r2SCAN+rVV10 gives cristobalite-type boron arsenate an electrons' distance to the next band at their edge of 2.98 eV, a holes' least distance to the next band, among the states near their edge of 0.00 eV, a hole mass in the lightest direction of 2.52 mₑ, a hole mass in the heaviest direction of 3.39 mₑ, a distance from the holes' edge to the other spin's of 0.00 eV and a holes' distance to the next band at their edge of 0.30 eV. r2SCAN+rVV10 gives BaYCuTe3 [Cmcm] an electrons' distance to the next band at their edge of 0.67 eV, a holes' least distance to the next band, among the states near their edge of 0.01 eV, a hole mass in the lightest direction of 0.28 mₑ, a hole mass in the heaviest direction of 0.85 mₑ, a distance from the holes' edge to the other spin's of 0.00 eV and a holes' distance to the next band at their edge of 0.07 eV. r2SCAN+rVV10 gives LaCoN3 [#12] an electrons' distance to the next band at their edge of 0.46 eV, a holes' least distance to the next band, among the states near their edge of 0.47 eV, a hole mass in the lightest direction of 1.13 mₑ, a hole mass in the heaviest direction of 21.86 mₑ, a distance from the holes' edge to the other spin's of 0.00 eV and a holes' distance to the next band at their edge of 0.90 eV. r2SCAN+rVV10 gives BaGeSi3O9 [#188] an electrons' distance to the next band at their edge of 1.28 eV, a holes' least distance to the next band, among the states near their edge of 0.12 eV, a hole mass in the lightest direction of 1.39 mₑ, a hole mass in the heaviest direction of 6.04 mₑ, a distance from the holes' edge to the other spin's of 0.00 eV and a holes' distance to the next band at their edge of 0.23 eV. r2SCAN+rVV10 gives RbAlO2 [Fd-3m] an electrons' distance to the next band at their edge of 2.88 eV, a holes' least distance to the next band, among the states near their edge of 0.00 eV, a hole mass in the lightest direction of 2.00 mₑ, a hole mass in the heaviest direction of 2.00 mₑ, a distance from the holes' edge to the other spin's of 0.00 eV and a holes' distance to the next band at their edge of 0.79 eV. r2SCAN meta-GGA predicts that MgGa2SiN4 [Pmn21] has an electrons' distance to the next band at their edge of 2.14 eV, a holes' least distance to the next band, among the states near their edge of 0.02 eV, a hole mass in the lightest direction of 0.97 mₑ, a hole mass in the heaviest direction of 2.06 mₑ, a distance from the holes' edge to the other spin's of 0.00 eV and a holes' distance to the next band at their edge of 0.24 eV. r2SCAN+rVV10 predicts that α-disodium molybdate has an electrons' distance to the next band at their edge of 0.14 eV, a holes' least distance to the next band, among the states near their edge of 0.00 eV, a hole mass in the lightest direction of 7.88 mₑ, a hole mass in the heaviest direction of 7.88 mₑ, a distance from the holes' edge to the other spin's of 0.00 eV and a holes' distance to the next band at their edge of 0.00 eV. r2SCAN meta-GGA predicts that ScSb15O24 [#6] has an electrons' distance to the next band at their edge of 0.40 eV, a holes' least distance to the next band, among the states near their edge of 0.02 eV, a hole mass in the lightest direction of 2.64 mₑ, a hole mass in the heaviest direction of 32.62 mₑ, a distance from the holes' edge to the other spin's of 0.00 eV and a holes' distance to the next band at their edge of 0.18 eV. r2SCAN+rVV10 predicts that ilmenite-type zinc tin trioxide has an electrons' distance to the next band at their edge of 4.06 eV, a holes' least distance to the next band, among the states near their edge of 0.00 eV, a hole mass in the lightest direction of 2.23 mₑ, a hole mass in the heaviest direction of 4.60 mₑ, a distance from the holes' edge to the other spin's of 0.00 eV and a holes' distance to the next band at their edge of 0.38 eV. r2SCAN meta-GGA predicts that KYSiS4 [#4] has an electrons' distance to the next band at their edge of 0.50 eV, a holes' least distance to the next band, among the states near their edge of 0.01 eV, a hole mass in the lightest direction of 1.01 mₑ, a hole mass in the heaviest direction of 9.20 mₑ, a distance from the holes' edge to the other spin's of 0.00 eV and a holes' distance to the next band at their edge of 0.19 eV. r2SCAN+rVV10 predicts that SrZnO2 (strontium zincate) [#62] has an electrons' distance to the next band at their edge of 1.64 eV, a holes' least distance to the next band, among the states near their edge of 0.00 eV, a hole mass in the lightest direction of 0.82 mₑ, a hole mass in the heaviest direction of 37.71 mₑ, a distance from the holes' edge to the other spin's of 0.00 eV and a holes' distance to the next band at their edge of 0.01 eV. r2SCAN meta-GGA gives AgGaOS [#14] an electrons' distance to the next band at their edge of 0.59 eV, a holes' least distance to the next band, among the states near their edge of 0.00 eV, a hole mass in the lightest direction of 1.03 mₑ, a hole mass in the heaviest direction of 7.14 mₑ, a distance from the holes' edge to the other spin's of 0.00 eV and a holes' distance to the next band at their edge of 0.26 eV. When TiS3 (P21/m) is measured, the hole mass is 0.37 m_e (along a, nano-ARPES). r2SCAN meta-GGA gives TiS3 (titanium trisulphide) [#11] an electrons' distance to the next band at their edge of 0.57 eV, a holes' least distance to the next band, among the states near their edge of 0.01 eV, a hole mass in the lightest direction of 0.41 mₑ, a hole mass in the heaviest direction of 17.26 mₑ, a distance from the holes' edge to the other spin's of 0.00 eV and a holes' distance to the next band at their edge of 0.11 eV. r2SCAN meta-GGA predicts that cation-ordered wurtzite Zn3WN4 has an electrons' distance to the next band at their edge of 0.29 eV, a holes' least distance to the next band, among the states near their edge of 0.42 eV, a hole mass in the lightest direction of 1.29 mₑ, a hole mass in the heaviest direction of 1.76 mₑ, a distance from the holes' edge to the other spin's of 0.00 eV and a holes' distance to the next band at their edge of 0.52 eV. r2SCAN+rVV10 predicts that CdZn2O3 [#9] has an electrons' distance to the next band at their edge of 4.71 eV, a holes' least distance to the next band, among the states near their edge of 0.00 eV, a hole mass in the lightest direction of 1.31 mₑ, a hole mass in the heaviest direction of 2.14 mₑ, a distance from the holes' edge to the other spin's of 0.00 eV and a holes' distance to the next band at their edge of 0.02 eV. r2SCAN+rVV10 predicts that orthorhombic BeSiN2 [Pna21] has an electrons' distance to the next band at their edge of 0.63 eV, a holes' least distance to the next band, among the states near their edge of 0.00 eV, a hole mass in the lightest direction of 1.01 mₑ, a hole mass in the heaviest direction of 2.61 mₑ, a distance from the holes' edge to the other spin's of 0.00 eV and a holes' distance to the next band at their edge of 0.02 eV. r2SCAN meta-GGA gives NaTbP2S6 [P-1] an electrons' distance to the next band at their edge of 0.60 eV, a holes' least distance to the next band, among the states near their edge of 0.06 eV, a hole mass in the lightest direction of 1.06 mₑ, a hole mass in the heaviest direction of 9.58 mₑ, a distance from the holes' edge to the other spin's of 0.00 eV and a holes' distance to the next band at their edge of 0.52 eV. r2SCAN+rVV10 predicts that orthorhombic terbium cobaltate has an electrons' distance to the next band at their edge of 0.04 eV, a holes' least distance to the next band, among the states near their edge of 0.00 eV, a hole mass in the lightest direction of 2.63 mₑ, a hole mass in the heaviest direction of 11.93 mₑ, a distance from the holes' edge to the other spin's of 0.00 eV and a holes' distance to the next band at their edge of 0.05 eV. r2SCAN+rVV10 predicts that BiCd2O2(AsO4) [#36] has an electrons' distance to the next band at their edge of 1.73 eV, a holes' least distance to the next band, among the states near their edge of 0.27 eV, a hole mass in the lightest direction of 4.65 mₑ, a distance from the holes' edge to the other spin's of 0.00 eV and a holes' distance to the next band at their edge of 0.29 eV. r2SCAN+rVV10 predicts that NaLi2AsO4 [#31] has an electrons' distance to the next band at their edge of 2.16 eV, a holes' least distance to the next band, among the states near their edge of 0.00 eV, a hole mass in the lightest direction of 3.73 mₑ, a hole mass in the heaviest direction of 9.45 mₑ, a distance from the holes' edge to the other spin's of 0.00 eV and a holes' distance to the next band at their edge of 0.16 eV. r2SCAN meta-GGA predicts that Ag7PS6 [#198] has an electrons' distance to the next band at their edge of 0.64 eV, a holes' least distance to the next band, among the states near their edge of 0.00 eV, a hole mass in the lightest direction of 4.89 mₑ, a hole mass in the heaviest direction of 4.89 mₑ, a distance from the holes' edge to the other spin's of 0.00 eV and a holes' distance to the next band at their edge of 0.02 eV. r2SCAN+rVV10 predicts that thortveitite-type scandium pyrosilicate has an electrons' distance to the next band at their edge of 0.77 eV, a holes' least distance to the next band, among the states near their edge of 0.04 eV, a hole mass in the lightest direction of 1.85 mₑ, a hole mass in the heaviest direction of 7.58 mₑ, a distance from the holes' edge to the other spin's of 0.00 eV and a holes' distance to the next band at their edge of 0.50 eV. r2SCAN meta-GGA predicts that Zn2SnGeN4 [#31] has an electrons' distance to the next band at their edge of 2.25 eV, a holes' least distance to the next band, among the states near their edge of 0.11 eV, a hole mass in the lightest direction of 0.38 mₑ, a hole mass in the heaviest direction of 2.88 mₑ, a distance from the holes' edge to the other spin's of 0.00 eV and a holes' distance to the next band at their edge of 0.20 eV. r2SCAN meta-GGA gives CuZn2GaS4 [#121] an electrons' distance to the next band at their edge of 1.03 eV, a holes' least distance to the next band, among the states near their edge of 0.02 eV, a hole mass in the lightest direction of 1.04 mₑ, a hole mass in the heaviest direction of 1.18 mₑ, a distance from the holes' edge to the other spin's of 0.00 eV and a holes' distance to the next band at their edge of 0.08 eV. r2SCAN+rVV10 predicts that thortveitite-type cadmium diarsenate has an electrons' distance to the next band at their edge of 4.46 eV, a holes' least distance to the next band, among the states near their edge of 0.35 eV, a hole mass in the lightest direction of 1.02 mₑ, a hole mass in the heaviest direction of 8.96 mₑ, a distance from the holes' edge to the other spin's of 0.00 eV and a holes' distance to the next band at their edge of 0.53 eV. r2SCAN+rVV10 gives cubic strontium zirconium oxide [#221] an electrons' distance to the next band at their edge of 0.00 eV, a holes' least distance to the next band, among the states near their edge of 0.00 eV, a hole mass in the lightest direction of 1.93 mₑ, a hole mass in the heaviest direction of 1.93 mₑ, a distance from the holes' edge to the other spin's of 0.00 eV and a holes' distance to the next band at their edge of 0.00 eV. r2SCAN meta-GGA predicts that Sr2GeS4 [#11] has an electrons' distance to the next band at their edge of 0.26 eV, a holes' least distance to the next band, among the states near their edge of 0.23 eV, a hole mass in the lightest direction of 0.37 mₑ, a hole mass in the heaviest direction of 6.75 mₑ, a distance from the holes' edge to the other spin's of 0.00 eV and a holes' distance to the next band at their edge of 0.37 eV. r2SCAN+rVV10 predicts that natisite-type lithium titanosilicate has an electrons' distance to the next band at their edge of 0.00 eV, a holes' least distance to the next band, among the states near their edge of 0.63 eV, a hole mass in the lightest direction of 1.30 mₑ, a hole mass in the heaviest direction of 2.90 mₑ, a distance from the holes' edge to the other spin's of 0.00 eV and a holes' distance to the next band at their edge of 0.83 eV. r2SCAN+rVV10 predicts that SrSmAlO4 [#107] has an electrons' distance to the next band at their edge of 1.75 eV, a holes' least distance to the next band, among the states near their edge of 0.05 eV, a hole mass in the lightest direction of 0.91 mₑ, a hole mass in the heaviest direction of 39.97 mₑ, a distance from the holes' edge to the other spin's of 0.00 eV and a holes' distance to the next band at their edge of 0.13 eV. r2SCAN+rVV10 gives Rb2SiF6 (rubidium fluosilicate) [#225] an electrons' distance to the next band at their edge of 2.37 eV, a holes' least distance to the next band, among the states near their edge of 0.00 eV, a hole mass in the lightest direction of 16.62 mₑ, a hole mass in the heaviest direction of 16.62 mₑ, a distance from the holes' edge to the other spin's of 0.00 eV and a holes' distance to the next band at their edge of 0.00 eV. r2SCAN+rVV10 gives cubic perovskite BZO an electrons' distance to the next band at their edge of 0.00 eV, a holes' least distance to the next band, among the states near their edge of 0.00 eV, a hole mass in the lightest direction of 2.00 mₑ, a hole mass in the heaviest direction of 2.00 mₑ, a distance from the holes' edge to the other spin's of 0.00 eV and a holes' distance to the next band at their edge of 0.00 eV. r2SCAN meta-GGA gives ScInS3 [#36] an electrons' distance to the next band at their edge of 0.21 eV, a holes' least distance to the next band, among the states near their edge of 0.16 eV, a hole mass in the lightest direction of 0.44 mₑ, a hole mass in the heaviest direction of 2.00 mₑ, a distance from the holes' edge to the other spin's of 0.00 eV and a holes' distance to the next band at their edge of 0.25 eV.